* rhombohedral NiSnF<sub>6</sub> in R-3, No. 148: PBEsol net magnetic moment μ 0.25 μ_B/atom
* monoclinic CdV<sub>2</sub>Te<sub>4</sub> in C2/m, No. 12: vdW-DF2 net magnetic moment μ 0.57 μ_B/atom
* tetragonal EuNi<sub>2</sub>Si<sub>2</sub> in I4/mmm, No. 139: LDA+U net magnetic moment μ 0.00 μ_B/atom
* rhombohedral ordered MnS<sub>0.25</sub>Se<sub>0.25</sub>Te<sub>0.5</sub> in R3m, No. 160, on the lattice of Zn4SSeTe2: HISS net magnetic moment μ 2.50 μ_B/atom
* hexagonal In<sub>2</sub>Ni<sub>2</sub>Te in P-6m2, No. 187: r2SCAN net magnetic moment μ 0.12 μ_B/atom
* Heusler Co<sub>2</sub>MnGa in Fm-3m, No. 225, +2% biaxial strain in the (111) plane, other dimensions held: N12 net magnetic moment μ 1.02 μ_B/atom; vs experimental value: unstrained Co2MnGa (cubic Heusler, Fm-3m): saturation moment per atom 1.01 μB
* cubic ordered VGe<sub>0.25</sub>Sn<sub>0.75</sub> in P-43m, No. 215: r²SCAN+SOC (remark: not the ground state) net magnetic moment μ 1.44 μ_B/atom
* orthorhombic Mn<sub>2</sub>ZnGaGe<sub>2</sub> in Cmcm, No. 63: AM05 net magnetic moment μ 0.66 μ_B/atom
* tetragonal IrNi in P4/mmm, No. 123, on the lattice of IrRh: r2SCAN net magnetic moment μ 0.91 μ_B/atom
* orthorhombic VMnIrNi in Pmmm, No. 47: r²SCAN+rVV10 (remark: doubtful) net magnetic moment μ 0.59 μ_B/atom
* trigonal YMn2O6 in P-31m: BLYP net magnetic moment μ 0.56 μ_B/atom
* Mn4Fe2Si3Ge3 in Imm2: PBEsol net magnetic moment μ 0.84 μ_B/atom
* Na2Rh in Fm-3m: HSE06 net magnetic moment μ 0.39 μ_B/atom
* tetragonal Pt<sub>2</sub>CoIn in P4/mmm, No. 123: MS1 net magnetic moment μ 0.49 μ_B/atom
* tetragonal MnGa<sub>2</sub>S<sub>4</sub> in I-4, No. 82, +3% biaxial strain in the (001) plane, other dimensions held: r²SCAN+rVV10 net magnetic moment μ 0.71 μ_B/atom
* tetragonal Hf<sub>4</sub>Fe in I4/m, No. 87, at 6 GPa: r2SCAN net magnetic moment μ 0.07 μ_B/atom
* tetragonal Mn<sub>3</sub>FeNi<sub>2</sub> in P4/mmm, No. 123, +3% biaxial strain in the (110) plane: r2SCAN net magnetic moment μ 2.62 μ_B/atom
* trigonal MoRuIrO<sub>6</sub> in P3m1, No. 156, -1% biaxial strain in the (0001) plane: PBEsol+U net magnetic moment μ 0.22 μ_B/atom
* orthorhombic BaNi<sub>3</sub>O<sub>4</sub> in Cmmm, No. 65: PBEsol net magnetic moment μ 0.21 μ_B/atom
* monoclinic WV<sub>2</sub>S<sub>5</sub>Te in Cm, No. 8, on the lattice of WMo2S5Te: HISS net magnetic moment μ 0.22 μ_B/atom
* ilmenite-type MnNiO<sub>3</sub>, -3% biaxial strain in the (0001) plane, other dimensions held: PBEsol net magnetic moment μ 0.20 μ_B/atom; vs experimental value: unstrained MnNiO3 (R-3): saturation moment per atom 0.088 μB (298 K, room temperature, not ground state)
* tetragonal FeRhSi<sub>2</sub> in P4/mmm, No. 123: WC net magnetic moment μ 0.23 μ_B/atom
* Cs2CoRhS4 in Imm2: PBEsol net magnetic moment μ 0.07 μ_B/atom
* Pt3Co in Pm-3m: r2SCAN net magnetic moment μ 0.77 μ_B/atom; vs experimental value: saturation moment per atom 0.61 μB
* triclinic CuV<sub>2</sub>O<sub>6</sub> in P-1, No. 2, +0.5% uniaxial strain along [001]: HSE06 net magnetic moment μ 0.11 μ_B/atom
* CsCl-type MnPd, -2% biaxial strain in the (110) plane: r²SCAN+rVV10 (remark: not the ground state) net magnetic moment μ 2.28 μ_B/atom
* cubic CrAu<sub>3</sub> in Pm-3m, No. 221: PBEsol (remark: not the ground state) net magnetic moment μ 0.00 μ_B/atom
* hexagonal Fe<sub>3</sub>Al<sub>2</sub>Pb in P-6m2, No. 187: PBEsol+SOC net magnetic moment μ 0.91 μ_B/atom
* hexagonal Nd<sub>2</sub>AuZnSi<sub>2</sub> in P-6m2, No. 187, at 2 GPa: WC net magnetic moment μ 1.23 μ_B/atom
* trigonal MnTeF in P3m1, No. 156: rVV10 (remark: not the ground state) net magnetic moment μ 1.37 μ_B/atom
* Er1 Fe2 Si2 in No. 139, +2% biaxial strain in the (001) plane, other dimensions held: rev-vdW-DF2+U net magnetic moment μ 0.58 μ_B/atom
* rhombohedral CaMnSi<sub>2</sub>O<sub>6</sub> in R-3, No. 148, -3% uniaxial strain along [11-20]: r2SCAN net magnetic moment μ 0.50 μ_B/atom